Au (Fm-3m); GGA-PBE; Poisson's ratio from the Hill-averaged bulk and shear moduli 0.433; longitudinal sound velocity v$_{l}$ (polycrystalline) 3.073 km/s; polycrystalline shear wave velocity 1.058 km/s; θ$_{D}$ from elastic constants 137.0 K [experiment: Poisson's ratio = 0.42 (fcc, as drawn), longitudinal speed of sound = 3.24 km/s (approximate), transverse speed of sound = 1.2 km/s (293 K, hard-drawn), Debye temperature = 178 K (fcc, 298 K, calorimetric)]
Li3 Na1 Se4 Ti1 (P$\bar{4}$3m); MACE-MPA-0 (machine-learned potential); Poisson's ratio from the Hill-averaged bulk and shear moduli 0.359; longitudinal sound velocity v$_{l}$ (polycrystalline) 3.431 km/s; polycrystalline shear wave velocity 1.607 km/s; θ$_{D}$ from elastic constants 180.7 K
Co3 Ru1 Si8 (Pm$\bar{3}$m); PET-OMat-S (machine-learned potential); Poisson's ratio from the Hill-averaged bulk and shear moduli 0.332; longitudinal sound velocity v$_{l}$ (polycrystalline) 7.131 km/s; polycrystalline shear wave velocity 3.574 km/s; θ$_{D}$ from elastic constants 500.1 K
Co2 Fe1 Pt1 (Pmmm); GGA-PBEsol; Poisson's ratio from the Hill-averaged bulk and shear moduli 0.311; longitudinal sound velocity v$_{l}$ (polycrystalline) 5.365 km/s; polycrystalline shear wave velocity 2.809 km/s; θ$_{D}$ from elastic constants 409.6 K
Ca3 Hf4 O12 Sn1 (Im$\bar{3}$); SevenNet-l3i5 (machine-learned potential); Poisson's ratio from the Hill-averaged bulk and shear moduli 0.286; longitudinal sound velocity v$_{l}$ (polycrystalline) 6.242 km/s; polycrystalline shear wave velocity 3.416 km/s; θ$_{D}$ from elastic constants 478.4 K
gray tin (Sn); GGA-PBE; Poisson's ratio from the Hill-averaged bulk and shear moduli 0.261; longitudinal sound velocity v$_{l}$ (polycrystalline) 3.419 km/s; polycrystalline shear wave velocity 1.944 km/s; θ$_{D}$ from elastic constants 193.3 K [experiment: Debye temperature = 210 K (gray, calorimetric, low-temperature limit); Sn (I41/amd): Poisson's ratio = 0.36, longitudinal speed of sound = 3380 m/s (293 K), transverse speed of sound = 1.67 km/s (293 K, isotropic solid)]
Sc (Fm-3m); r2SCAN meta-GGA; Poisson's ratio from the Hill-averaged bulk and shear moduli 0.344; longitudinal sound velocity v$_{l}$ (polycrystalline) 5.018 km/s; polycrystalline shear wave velocity 2.450 km/s; θ$_{D}$ from elastic constants 279.6 K [experiment: Sc (P63/mmc): Poisson's ratio = 0.279 (polycrystal, 295 K), longitudinal speed of sound = 5.57 km/s (polycrystal, transducer transit time), transverse speed of sound = 3.07 km/s; Sc (phase not stated): Debye temperature = 360 K (calorimetric, from low-temperature heat capacity)]
B2 CoAl; GGA-PBEsol; Poisson's ratio from the Hill-averaged bulk and shear moduli 0.236; longitudinal sound velocity v$_{l}$ (polycrystalline) 7.529 km/s; polycrystalline shear wave velocity 4.424 km/s; θ$_{D}$ from elastic constants 651.7 K [experiment: Debye temperature = 630 K (calorimetric, adiabatic low-temperature calorimetry)]
antiperovskite Ca$_{3}$NBi; r2SCAN+rVV10; Poisson's ratio from the Hill-averaged bulk and shear moduli 0.162; longitudinal sound velocity v$_{l}$ (polycrystalline) 5.233 km/s; polycrystalline shear wave velocity 3.324 km/s; θ$_{D}$ from elastic constants 381.0 K
NaTa2O6 (Fd-3m); MACE-MPA-0 (machine-learned potential); Poisson's ratio from the Hill-averaged bulk and shear moduli 0.238; longitudinal sound velocity v$_{l}$ (polycrystalline) 5.526 km/s; polycrystalline shear wave velocity 3.241 km/s; θ$_{D}$ from elastic constants 418.3 K
Br1 Fe1 Mn1 P1 (Pmm2); rVV10; Poisson's ratio from the Hill-averaged bulk and shear moduli 0.281
Al (Fm$\bar{3}$m); GGA-PBE; Poisson's ratio from the Hill-averaged bulk and shear moduli 0.317; longitudinal sound velocity v$_{l}$ (polycrystalline) 6.671 km/s; polycrystalline shear wave velocity 3.454 km/s; θ$_{D}$ from elastic constants 452.1 K [experiment: Poisson's ratio = 0.34 (pure, soft), longitudinal speed of sound = 6.42 km/s (polycrystal, 295 K), transverse speed of sound = 3040 m/s (298 K, rolled), Debye temperature = 394 K (moderate-temperature value)]
bcc Ba; GGA-PBEsol; Poisson's ratio from the Hill-averaged bulk and shear moduli 0.222; longitudinal sound velocity v$_{l}$ (polycrystalline) 2.122 km/s; polycrystalline shear wave velocity 1.269 km/s; θ$_{D}$ from elastic constants 107.9 K [experiment: Poisson's ratio = 0.28 (bcc), longitudinal speed of sound = 2080 m/s (bcc, 293 K), transverse speed of sound = 1.28 km/s, Debye temperature = 110 K (bcc)]
face-centered cubic Pt; r2SCAN meta-GGA; Poisson's ratio from the Hill-averaged bulk and shear moduli 0.408; longitudinal sound velocity v$_{l}$ (polycrystalline) 4.041 km/s; polycrystalline shear wave velocity 1.592 km/s; θ$_{D}$ from elastic constants 216.2 K [experiment: Poisson's ratio = 0.39 (fcc, 293 K), longitudinal speed of sound = 4075 m/s (fcc), transverse speed of sound = 1700 m/s (298 K, approximate typical value), Debye temperature = 230 K (moderate-temperature value)]
O9 Ru1 Sr3 Ti1 Zr1 (P3m1); GGA-PBEsol; Poisson's ratio from the Hill-averaged bulk and shear moduli 0.274; longitudinal sound velocity v$_{l}$ (polycrystalline) 7.341 km/s; polycrystalline shear wave velocity 4.098 km/s; θ$_{D}$ from elastic constants 584.9 K
Ca3 N1 Si1 (Pm$\bar{3}$m); r2SCAN meta-GGA; Poisson's ratio from the Hill-averaged bulk and shear moduli 0.224; longitudinal sound velocity v$_{l}$ (polycrystalline) 6.932 km/s; polycrystalline shear wave velocity 4.135 km/s; θ$_{D}$ from elastic constants 487.1 K
fcc Ir (Fm$\bar{3}$m); r2SCAN meta-GGA; Poisson's ratio from the Hill-averaged bulk and shear moduli 0.242; longitudinal sound velocity v$_{l}$ (polycrystalline) 5.582 km/s; polycrystalline shear wave velocity 3.257 km/s; θ$_{D}$ from elastic constants 443.3 K [experiment: Poisson's ratio = 0.26, longitudinal speed of sound = 5380 m/s (fcc, 293 K), transverse speed of sound = 3.14 km/s (cubic, 0 K), Debye temperature = 425 K (A1)]
Al1 Be1 Co2 (Fm$\bar{3}$m); GGA-PBEsol; Poisson's ratio from the Hill-averaged bulk and shear moduli 0.250; longitudinal sound velocity v$_{l}$ (polycrystalline) 7.509 km/s; polycrystalline shear wave velocity 4.336 km/s; θ$_{D}$ from elastic constants 666.4 K
face-centered cubic Ag; GGA-PBE; Poisson's ratio from the Hill-averaged bulk and shear moduli 0.361; longitudinal sound velocity v$_{l}$ (polycrystalline) 3.582 km/s; polycrystalline shear wave velocity 1.670 km/s; θ$_{D}$ from elastic constants 214.5 K [experiment: Poisson's ratio = 0.37 (fcc), longitudinal speed of sound = 3.65 km/s (isotropic), transverse speed of sound = 1.61 km/s (isotropic), Debye temperature = 225 K (compiled low-temperature limit)]
zinc-blende AlP; DFT-LDA; Poisson's ratio from the Hill-averaged bulk and shear moduli 0.272; longitudinal sound velocity v$_{l}$ (polycrystalline) 7.934 km/s; polycrystalline shear wave velocity 4.443 km/s; θ$_{D}$ from elastic constants 540.7 K [experiment: Debye temperature = 687 K (300 K)]
Sr (Im-3m); revPBE; Poisson's ratio from the Hill-averaged bulk and shear moduli 0.235 [experiment: Sr (Fm-3m): Poisson's ratio = 0.284]
D03 Mg$_{3}$Pr; GGA-PBE (remark: not the ground state); Poisson's ratio from the Hill-averaged bulk and shear moduli 0.218; longitudinal sound velocity v$_{l}$ (polycrystalline) 4.664 km/s; polycrystalline shear wave velocity 2.802 km/s; θ$_{D}$ from elastic constants 313.9 K
CsCl-type LaZn (Pm$\bar{3}$m); GGA-PBE; Poisson's ratio from the Hill-averaged bulk and shear moduli 0.273; longitudinal sound velocity v$_{l}$ (polycrystalline) 3.545 km/s; polycrystalline shear wave velocity 1.982 km/s; θ$_{D}$ from elastic constants 219.8 K
Ta6HgSn (Pm-3); SevenNet-l3i5 (machine-learned potential); Poisson's ratio from the Hill-averaged bulk and shear moduli 0.410; longitudinal sound velocity v$_{l}$ (polycrystalline) 3.880 km/s; polycrystalline shear wave velocity 1.514 km/s; θ$_{D}$ from elastic constants 192.0 K
cubic KMnF$_{3}$; GGA-PBE; Poisson's ratio from the Hill-averaged bulk and shear moduli 0.310; longitudinal sound velocity v$_{l}$ (polycrystalline) 5.422 km/s; polycrystalline shear wave velocity 2.846 km/s; θ$_{D}$ from elastic constants 381.4 K [experiment: Poisson's ratio = 0.294 (cubic perovskite, 298 K, Hill average of single-crystal elastic constants, ultrasonic pulse), longitudinal speed of sound = 5.581 km/s (cubic perovskite, 298 K, Hill average of single-crystal elastic constants, ultrasonic pulse), transverse speed of sound = 3.08 km/s (perovskite structure, polycrystal), Debye temperature = 408.7 K (perovskite, single crystal, 298 K, from elastic constants, from Hill average velocities, ultrasonic pulse)]
zinc-blende SnGe; r2SCAN meta-GGA; Poisson's ratio from the Hill-averaged bulk and shear moduli 0.232; longitudinal sound velocity v$_{l}$ (polycrystalline) 4.312 km/s; polycrystalline shear wave velocity 2.548 km/s; θ$_{D}$ from elastic constants 274.3 K
face-centered cubic Li; DFT-LDA; Poisson's ratio from the Hill-averaged bulk and shear moduli 0.323 [experiment: Li (bcc, Im-3m): Poisson's ratio = 0.362 (298 K, annealed)]
Cs (Im$\bar{3}$m); DFT-LDA; Poisson's ratio from the Hill-averaged bulk and shear moduli 0.339 [experiment: Poisson's ratio = 0.295]
A15 Nb$_{3}$Au; GGA-PBEsol; Poisson's ratio from the Hill-averaged bulk and shear moduli 0.336; longitudinal sound velocity v$_{l}$ (polycrystalline) 5.206 km/s; polycrystalline shear wave velocity 2.588 km/s; θ$_{D}$ from elastic constants 333.6 K [experiment: Debye temperature = 280 K (A15, calorimetric)]
Fe1 Ru3 (Pm$\bar{3}$m); GGA-PBEsol; Poisson's ratio from the Hill-averaged bulk and shear moduli 0.246; longitudinal sound velocity v$_{l}$ (polycrystalline) 6.763 km/s; polycrystalline shear wave velocity 3.927 km/s; θ$_{D}$ from elastic constants 556.5 K
rock-salt HfN; r2SCAN meta-GGA; Poisson's ratio from the Hill-averaged bulk and shear moduli 0.258; longitudinal sound velocity v$_{l}$ (polycrystalline) 6.096 km/s; polycrystalline shear wave velocity 3.484 km/s; θ$_{D}$ from elastic constants 510.9 K [experiment: Poisson's ratio = 0.25 (cubic), Debye temperature = 291 K (NaCl type, 298 K, diffraction, X-ray Debye-Waller factors)]
Ga2 Ge1 Li2 Si1 (P$\bar{4}$m2); GGA-PBEsol (remark: doubtful); Poisson's ratio from the Hill-averaged bulk and shear moduli 0.215